DFT results

PBE0 gives MnPS3 (C2/m) a calculated band gap of 3.48 eV. Experiment gives it a band gap of 3.0 eV. GFN1-xTB (tight binding) gives MoNbS2Se2 (P-6m2, No. 187) a near-Fermi-level density of states (DOS, window half-width ≈ 0.2 eV) of 0.855 states/eV per atom. PBEsol predicts that Li2La2Ti3O10 (I4/mmm) (+1.5% biaxial strain in the (110) plane) has a reciprocal of the direction-averaged inverse hole effective mass of 1.549 m_e, a strain energy per atom of 3.467 meV per atom and an average of the two in-plane principal stresses (tension taken as positive) of 3.544 GPa. r²SCANh predicts that Ti2HfBa3O9 (P4mm, No. 99) (-1% [001] uniaxial strain) has a calculated min. direct gap of 3.132 eV. r2SCAN predicts that Al7NiPt2Ru4 (P4mm, No. 99) (-2.4% [110] uniaxial strain) has a near-Fermi-level density of states (DOS, window half-width ≈ 0.4 eV) of 0.418 states/eV per atom, a strain energy per atom of 7.673 meV per atom and a uniaxial stress (+ tensile, − compressive) of -7.711 GPa. PBEsol gives LiRbSe2 (P63/mmc, No. 194) (lattice fixed to that of KLiSe2) a CBM effective mass of 0.56 m_e. r2SCAN gives 3R-CaSi2 (R-3m) a cell volume per atom of 22.4 Å³/atom. Measurements on CaSi2 (P-3m1) find a volume of 22.25 Å³/atom (diffraction). LDA (VWN) predicts that Co6MoNb (P-6m2, No. 187) (-1.5% [0001] uniaxial strain) has a largest atomic spin magnetic moment of 0.000 μ_B. HSE06 predicts that Cs2Pb2Cl3Br3 (P-4m2) (at 4 GPa) has a calculated band gap of 1.95 eV. Measurements on CsPbBr1.5Cl1.5 (alloy, Pnma) at ambient pressure find a band gap of 2.72 eV. PBEsol gives CdPbSSe (R3m, No. 160) a reciprocal of the direction-averaged inverse hole effective mass of 0.415 m_e. TPSS predicts that clinopyroxene MgGeO3 (C2/c) (at 1.5 GPa) has a reciprocal of the direction-averaged inverse hole effective mass of 2.086 m_e. PBE+D2 gives V3S4Se2 (P-3m1) (+1% uniaxial strain along [11-20]) (remark: doubtful) a net magnetization of 0.03 μB/atom.